β-oxygen (O) / rVV10 / effective mass of electrons 2.98 m₀
Mg3YTe4 (Cmmm), +3% biaxial strain in the (001) plane, other dimensions held / WC / calculated E_gap 0.0 eV
Cu2ZnSiS4 (Pmn21) / r2SCAN0 / calculated E_gap 3.7 eV [observed: band gap = 2.97 eV (wurtz-stannite, 300 K, indirect)]
hafnium zirconium titanium arsenide (HfZrTi2As2) (Cmcm) / HSE06 / near-Fermi-level density of states (DOS, window half-width ≈ 0.4 eV) 0.415 states/eV per atom
AuIO2Sr2 (R-3m), with the lattice vectors of Ba2AuO2I / HSE03 / calculated E_g^dir 3.453 eV
MgSe2Te3Zn4 (R3m) / r2SCAN / D_calc 5.067 g cm⁻³ / nearest-neighbor distance averaged over all atoms 2.558 angstrom / lattice parameter a 4.236 angstrom / unit-cell edge length c 52.28 angstrom / average distance from the Zn site to its 4 nearest neighbors 2.574 angstrom
neptunium tetrabromide (I4_1/amd) / PBEsol+U / calculated E_gap 0.8 eV
Mn2Ni3 (R-3m), -1.2% biaxial strain in the (10-10) plane / PBEsol (remark: doubtful: the reference from which the result counts may be unsound) / E_strain -1.284 meV atom⁻¹
intermetallic Ir5Ag (P4/mmm) / PBEsol (remark: without LO-TO splitting) / highest phonon wavenumber at q = 0 (without LO–TO splitting) 207 cm-1
Ga2SeTe (P3m1) / GW (G₀W₀@HSE06) / calculated E_g^dir 1.665 eV [observed: GaTe0.5Se0.5 (alloy, monoclinic, C2/m): band gap = 1.8 eV (nanostructure, photoluminescence)]
AgAsSeS (R3m) / HSEsol / calculated E_g^dir 1.330 eV
Ba2BiO6Sb (R-3), +1% (0001) biaxial strain / PBEsol / E_onset (α = 10 μm⁻¹) 2.709 eV / reflectivity R(λ = 589 nm) 20.29 % / real refractive index (589 nm) 2.639 / k at 589 nm 0.000 / real refractive index (193 nm) 2.128 / k at 193 nm 1.072
chromium tantalum niobium carbide (Cr2TaNbC4) (Imma), Imma atomic arrangement with 62% mixed pairs / HSE06 (remark: not the ground state) / calculated E_gap 0.0 eV
intermetallic IrRh5Al8 (P2/m), -0.75% (001) biaxial strain / r2SCAN / lattice parameter a 7.096 angstrom / b 4.161 angstrom / unit-cell edge length c 7.293 angstrom / D_calc 7.545 g cm⁻³ / nearest-neighbor distance averaged over all atoms 2.499 angstrom / smallest first-neighbour distance of aluminum 2.477 angstrom
sodium cyanamide (C2/m) / PET-OMat-S+D3(BJ) (machine-learned potential) / average volume per atom 13 Å3/atom
intermetallic Zn2GaAl (C2/m), +2.4% (001) biaxial strain / PET-MAD-S 1.6 (machine-learned potential) / E_strain 3.223 meV atom⁻¹ / avg. in-plane stress (+ = tension) 1.496 GPa
MgPd4Pt4 (I4/mmm) / EAM (force field) / average volume per atom 15 Å3/atom
Mn5Ga2C3 (R-3m) / MACE-MPA-0 (machine-learned potential) / E_f -0.1 eV atom⁻¹
intermetallic MnRh5Cu2 (I4/mmm) / PBEsol / calculated E_gap 0.0 eV
rubidium yttrium sulfide (RbYS2) (R-3m), shear strain of +3.6% between the [11-20] and [0001] directions / PBEsol / calculated E_g^dir 2.782 eV
Se2Te4W3 (P3m1), under uniaxial strain of -1.6% in the [1-100] direction / LDA / effective mass of electrons 0.46 m₀
TaNb4 (C2/m) / r2SCAN / average volume per atom 18 Å3/atom
F6InSb (R-3) / PBEsol (remark: doubtful: it relaxed to a cell whose proportions differ from the given one's by over 8%) / E_f -2.4 eV atom⁻¹
strontium orthosilicate (I4/mmm) / MACE-MPA-0 (machine-learned potential) / frequency of the lowest Γ-point optical mode (negative values denote imaginary frequencies) 140.9 cm-1